According to r2SCAN, CuMoO4-III in P-1 (+1% biaxial strain in the (001) plane) has a largest atomic spin magnetic moment of 0.667 μ_B, a total energy per atom referenced to zero strain of 1.186 meV atom⁻¹ and an average in-plane stress (σxx + σyy)/2 (tensile > 0) of 1.868 GPa.

According to PBEsol+SOC, C2H8MnN2O4Te2 in P21/c (at p = 8 GPa) has a largest atomic spin magnetic moment of 4.372 μ_B and a maximum absolute m_orb over all atomic sites of 0.001 μ_B.

At the r2SCAN+rVV10 level, C14H16Cu2N8S4 in P-1 (at p = 1.5 GPa) shows a largest atomic spin magnetic moment of 0.510 μ_B.

According to HSE12s, Ba2FePbO6 in Fm-3m (at p = 9 GPa) (remark: not the ground state) has a largest atomic spin magnetic moment of 3.858 μ_B.

At the r2SCAN-L level, MgV2TaO6 in R3 shows a largest atomic spin magnetic moment of 2.209 μ_B.

At the LDA level, OsHBr2Cl4 in C2/m shows a largest atomic spin magnetic moment of 1.622 μ_B.

At the HSE06 level, Na3NiO2 in P42/mnm (spins alternating (001) planes) shows a largest atomic spin magnetic moment of 0.938 μ_B.

According to TASK, SbCr2AlO6 in R3 has a largest atomic spin magnetic moment of 3.087 μ_B.

At the rVV10+U level, YUO4 in P4/mmm (biaxially strained by +2.4% in the (001) plane) shows a largest atomic spin magnetic moment of 1.243 μ_B, a total energy per atom referenced to zero strain of 20.12 meV atom⁻¹ and an average in-plane stress (σxx + σyy)/2 (tensile > 0) of 9.783 GPa.

According to r2SCAN+rVV10, MnGeO2 in Cmc21 (biaxially strained by -2% in the (010) plane) has a largest atomic spin magnetic moment of 4.358 μ_B, a total energy per atom referenced to zero strain of 5.987 meV atom⁻¹ and an average in-plane stress (σxx + σyy)/2 (tensile > 0) of -3.362 GPa.

At the HSE06 level, PbCoS2 in P4/nmm (AFM, alternating (100) planes) (remark: doubtful) shows a largest atomic spin magnetic moment of 0.995 μ_B.

According to r2SCAN, Co2Al2Cu3 in I4mm has a largest atomic spin magnetic moment of 1.851 μ_B.

At the vdW-DF level, Ba2IrNiO6 in Fm-3m shows a largest atomic spin magnetic moment of 1.662 μ_B.

At the MS0 level, FeS6F2 in P-1 (magnetic ordering: ferromagnetic) shows a largest atomic spin magnetic moment of 3.615 μ_B.

At the PBEsol+U level, SnMn2F6 in P-31m shows a largest atomic spin magnetic moment of 4.674 μ_B.

According to vdW-DF-C09, CrSiO3 in Pmma (remark: not the ground state) has a largest atomic spin magnetic moment of 3.676 μ_B.

At the PBEsol level, Ni2CoGaO6 in R3 ((0001) plane strained biaxially by +3%, remaining dimensions unchanged) shows a largest atomic spin magnetic moment of 1.157 μ_B, a total energy per atom referenced to zero strain of 25.60 meV atom⁻¹ and an average in-plane stress (σxx + σyy)/2 (tensile > 0) of 14.75 GPa.

According to PBEsol, CsScMnI6 in P312 has a largest atomic spin magnetic moment of 4.311 μ_B.

According to PBEsol, BaCoSeSO8 in Cm (spins parallel) has a largest atomic spin magnetic moment of 2.564 μ_B.

At the HSE06 level, 2H delafossite CuCrO2 ((0001) plane strained biaxially by +1.5%, remaining dimensions unchanged) shows a largest atomic spin magnetic moment of 2.906 μ_B. In experiments on unstrained CuCrO2 (R-3m), the ordered moment is 2.8 μB (single crystal, for Cr, 5 K, neutron diffraction).

According to r2SCAN, La3FeAl2O9 in Cmmm (-1.6% uniaxial strain along [010]) has a largest atomic spin magnetic moment of 4.123 μ_B, a total energy per atom referenced to zero strain of 3.139 meV atom⁻¹ and a uniaxial normal stress (compression negative) of -5.411 GPa.

According to HSE06, Fe2Pt3Pd2 in C2/m (FM configuration) has a largest atomic spin magnetic moment of 3.530 μ_B.

At the PBEsol level, Cr3AgSe8 in C2/m (remark: doubtful) shows a largest atomic spin magnetic moment of 2.757 μ_B.

According to r2SCAN-L, Sr3IrO6 in Fm-3m (keeping the Ba3IrO6 lattice) has a largest atomic spin magnetic moment of 1.538 μ_B.